DFT results

VCl2 (C2/m) by LDA (VWN)+U => net magnetization 0.00 μ_B/atom
MnCoPd2 (Pmmm, no. 47), -1.2% isotropic strain within the (100) plane by GGA-PBEsol => net magnetization 1.58 μ_B/atom
face-centered cubic cobalt by r²SCAN => net magnetization 1.85 μ_B/atom; vs measured: saturation moment per atom 1.753 μB (fcc, 0 K)
cubic perovskite KMnF3 (Pm-3m), -2% biaxial strain in the (001) plane by BLYP => net magnetization 0.00 μ_B/atom
Fe3O5 (Amm2, no. 38) by GGA-PBE => net magnetization 0.81 μ_B/atom
Fe6AlSbN2 (Fm-3m) by GGA-PBE => net magnetization 1.08 μ_B/atom
MnCoPd3Ni3 (P-4m2) by GGA-PBE => net magnetization 1.06 μ_B/atom
Mn5Pt2Pd3 (P2/m, no. 10), +2.4% isotropic strain within the (010) plane by GGA-PBE => net magnetization 2.22 μ_B/atom
WVO4 (Cmmm), +2.4% uniaxial strain along [100] by WC => net magnetization 0.28 μ_B/atom
calcite-type VBO3 (R-3c), +1% biaxial strain in the (0001) plane by GGA-PBEsol => net magnetization 0.40 μ_B/atom; vs measured: unstrained VBO3 (R-3c): saturation moment per atom 0.362 μB (single crystal, static magnetisation)
NaMnRhF6 (P4_2nm, no. 102) by PBE+U => net magnetization 0.00 μ_B/atom
AgNi (P3m1, no. 156) by WC => net magnetization 0.26 μ_B/atom